Al in P31m; DFT-PBEsol (remark: doubtful); DOS within ~0.4 eV of EF 0.459 states/eV per atom
MnP-type PdSi, Si-site Sn, 1/16 substitution; PBEsol+DMFT; largest paramagnetic-state d-shell local moment at long times 0.025 μ_B; largest instantaneous d-shell magnetic moment 0.779 μ_B
hexagonal La2O3 in P-3m1; PET-MAD-S 1.6 (machine-learned potential); bulk modulus 113 GPa; vs experiment: bulk modulus 113 GPa (powder, high-pressure equation of state)
Ga3NAs2 in C2221, neutral vacant As site (site 2 of 2), 24-atom simulation cell, with respect to the elemental phases; PET-OMat-S (machine-learned potential); E_f 2.06 eV
BaCaF2 in R-3m; DFT-PBEsol (remark: without LO-TO splitting); highest optical phonon frequency at Γ 310 1/cm
ordered MoS1.5Se0.5 in R3m, Se-site P (site 1 of 2), 1/6 substitution; DFT (r2SCAN); calculated occupied-unoccupied gap 0.000 eV
TaMo2CN2 in P-6m2, (11-20)-oriented surface, 7.2 Å thick; DFT-PBEsol; work function φ 4.51 eV
LaNiSiN in P4/nmm, (100)-oriented surface, 9.5 Å thick; DFT (LDA); DOS within ~0.2 eV of EF 0.522 states/eV per atom